Within vdW-DF2, wurtzite BeO is found to have an effective isotropic shear modulus μ of 159 GPa, a Young's modulus of a randomly oriented polycrystal of 380 GPa, a polycrystalline Poisson's ratio ν of 0.190, a C11 of 434 GPa, a C12 of 108 GPa and a C13 of 73.2 GPa. In the lab, BeO (P63mc) shows a shear modulus of 145 GPa (ceramic, sample density 2.84 g/cm3, not fully dense), a Young's modulus of 350 GPa (ceramic, 99.5% BeO), a Poisson's ratio of 0.26 (hexagonal, ceramic, 99.5% pure), a C11 of 460.6 GPa (wurtzite, 298 K, ultrasonic), a C12 of 126.5 GPa (wurtzite, single crystal, 298 K, adiabatic) and a C13 of 88.5 GPa (hexagonal).
Within PBE+D3, In(OH)3 (space group R-3) is found to have a unit-cell parameter a of 11.343 Å and a c of 6.878 Å.
Within revPBE+D3, InI (space group Cmcm) is found to have a static k value of 34. In experiments on it, the static permittivity is 26 (orthorhombic, 298 K).
half-Heusler GdPdBi was studied in vdW-DF3-opt2, where its effective isotropic shear modulus μ equals 36.8 GPa, its Young's modulus of a randomly oriented polycrystal equals 96.0 GPa, its polycrystalline Poisson's ratio ν equals 0.303, its C11 equals 131 GPa, its C12 equals 56.3 GPa and its C13 equals 56.3 GPa. In the lab, GdPdBi (F-43m) shows a Young's modulus of 102 GPa (half-Heusler, polycrystal, spark plasma sintered, PEM).
CsCl-type TmCd was studied in r2SCAN+D4, where its effective isotropic shear modulus μ equals 33.4 GPa, its Young's modulus of a randomly oriented polycrystal equals 86.2 GPa, its polycrystalline Poisson's ratio ν equals 0.289, its C11 equals 90.5 GPa, its C12 equals 56.9 GPa and its C13 equals 56.9 GPa.
Rb3Nb2AsSe11 (space group Cc) was studied in LAK, where its average volume per atom equals 31 Å³/atom. When it is measured, the volume is 29.12 Å³/atom (diffraction).
sperrylite (PtAs2) was studied in AM05, where its unit-cell parameter a equals 5.972 Å. Experiment gives it a = 5.968 Å (pyrite, 298 K, X-ray diffraction).
Within LDA, layered LiCoO2 (space group R-3m) (remark: the highest of several in any direction) is found to have a longitudinal-optical (LO) phonon frequency at the Brillouin zone center of 644 1/cm.
Within HSEsol, double hexagonal close-packed La is found to have a C33 of 50.2 GPa, a C44 of 13.6 GPa and a C66 of 14.1 GPa.
hP12-WB2 was studied in r2SCAN+D4, where its C33 equals 731 GPa, its C44 equals 248 GPa and its C66 equals 242 GPa.
GaMo4S8 (space group F-43m) was studied in r2SCAN+D4, where its average volume per atom equals 18 Å³/atom. Experimentally, it has a volume of 17.77 Å³/atom (diffraction).
AlTi4N3 (space group P6_3/mmc) was studied in r2SCAN, harmonic (remark: the same as without the splitting, since it is a metal in r²SCAN), where its ω_max(Γ) with LO-TO splitting equals 612 1/cm.
Within HSEsol, Td-WTe2 is found to have a heat of formation of -0.2 eV/atom. In the lab, it shows a formation enthalpy of -38 kJ/mol (single crystal, 298.15 K, fluorine combustion calorimetry).
rhombohedral BiFeO3 (space group R3c) was studied in LAK (remark: in its own antiferromagnetic order), where its total magnetic moment per atom equals 0.0 μB per atom. In experiments on BiFeO3 (perovskite), the saturation moment per atom is 0.01 μB (in a saturating field, 5 K, weak ferromagnetism of canted antiferromagnet, epitaxial film, SQUID magnetometry).
α-Ta5Si3 was studied in vdW-DF2, where its heat of formation equals -0.3 eV/atom. As measured, it has a formation enthalpy of -76 kcal/mol, or -0.412 eV/atom (298 K).
LiBa4Ga5Se12 (space group P-421c) was studied in optB86b-vdW, where its average volume per atom equals 28 Å³/atom. In experiments on it, the volume is 27.35 Å³/atom (93 K, diffraction).
hashemite (BaCrO4) was studied in PBE+U, where its unit-cell parameter a equals 9.129 Å, its b equals 5.683 Å and its c equals 7.419 Å. Experimentally, BaCrO4 (Pnma) has a = 9.117, b = 5.526, c = 7.335 Å (powder X-ray diffraction at ambient conditions, on the paper's own axes).
alpha-CuInSe2 was studied in PBEsol, where its C33 equals 81.7 GPa, its C44 equals 32.4 GPa and its C66 equals 32.1 GPa.
Within BEEF-vdW, antiferroelectric KCN is found to have a unit-cell parameter a of 4.282 Å, a b of 6.269 Å and a c of 5.383 Å. Experiment gives it a = 4.2 Å (neutron diffraction, on the paper's own axes).
LaCuOS (space group P4/nmm) was studied in rVV10, where its unit-cell parameter a equals 4.026 Å and its c equals 8.582 Å. When LaCuOS (P4/nmm) is measured, a = 3.999, c = 8.53 Å (X-ray diffraction).
beta-Ga2Se3 (space group Cc) (on the r2SCAN structure) was studied in G0W0@PBE, where its calculated min. direct gap equals 2.20 eV. Experimentally, it has a band gap of 2.28 eV (optical absorption edge).
β-Na2S2 was studied in HSE06+D3, where its average volume per atom equals 20 Å³/atom. As measured, Na2S2 (R-3m) has a volume of 26.23 Å³/atom (diffraction).
Within optB88-vdW, beta-MnS (space group F-43m) is found to have an average volume per atom of 20 Å³/atom. Experiment gives it a volume of 21.95 Å³/atom (diffraction).
Within LDA, NaMgF3 (space group Pnma) is found to have a C33 of 134 GPa, a C44 of 40.6 GPa and a C66 of 48.0 GPa.
Within DD-r2SCANH with spin-orbit coupling, Cs2TeI6 (space group Fm-3m) (on the r2SCAN+rVV10 structure) is found to have a calculated min. direct gap of 2.30 eV.
Within r2SCAN0, ordered In0.5Al0.5P (space group I-42d) (using the r²SCAN-relaxed structure) is found to have a calculated VBM–CBM gap of 3.2 eV. In experiments on In0.5Al0.5P (zincblende random alloy, F-43m), the smallest direct gap is 2.6 eV (film, low-temperature optical absorption).
Fe2B2O5 (space group P-1) (on the r2SCAN+U structure) was studied in CAM-B3LYP, where its calculated min. direct gap equals 7.13 eV. As measured, it has a band gap of 3.6 eV (absorption edge from diffuse reflectance).
Within LDA, γ-Ge3N4 (space group Fd-3m) is found to have an effective isotropic shear modulus μ of 177 GPa, a Young's modulus of a randomly oriented polycrystal of 429 GPa, a polycrystalline Poisson's ratio ν of 0.213, a C11 of 403 GPa, a C12 of 172 GPa and a C13 of 172 GPa. Measurements on it find a shear modulus of 141 GPa (γ, spinel, nanoindentation).
body-centered cubic K was studied in r2SCAN+D4, where its longitudinal wave velocity v_l equals 2.47 km/s, its transverse speed of sound equals 1.23 km/s and its Debye temperature equals 91.8 K. Experimentally, it has a longitudinal speed of sound of 2600 m/s (bcc, 293 K), a transverse speed of sound of 1230 m/s (at 12 MHz) and a Debye temperature of 91 K (calorimetric, limit T to 0 K).
Heusler Mn2VGa was studied in r2SCAN, where its unit-cell parameter a equals 6.060 Å. Experimentally, Mn2VGa (Fm-3m) has a = 5.905 Å (polycrystal, X-ray diffraction).
α-ZnMoO4 was studied in PBE+D3 (remark: D3 may have made this false), where its static k value equals 9. Experiment gives it a static permittivity of 8.67 (ceramic, microwave frequency).
Within PBE0, CeWO4Cl (space group Pc) (at the r2SCAN+U geometry) is found to have a calculated min. direct gap of 3.68 eV.